Computed values

We ran r2SCAN meta-GGA on orthorhombic potassium cyanide (Pmmn) and found that its mean atomic volume is 22.6 Å³/atom. When Mg3CrO4(SO4)2 (I41/amd) is calculated with r2SCAN meta-GGA, the mean atomic volume is 10.5 Å³/atom. We ran r2SCAN meta-GGA on tetragonal silicon disulfide (I-42d) and found that its mean atomic volume is 22.4 Å³/atom. In the lab, it shows a volume of 21.34 Å³/atom (diffraction). We ran r2SCAN+rVV10 on Ru3Ge4As3 (Im-3m) and found that its mean atomic volume is 16.1 Å³/atom.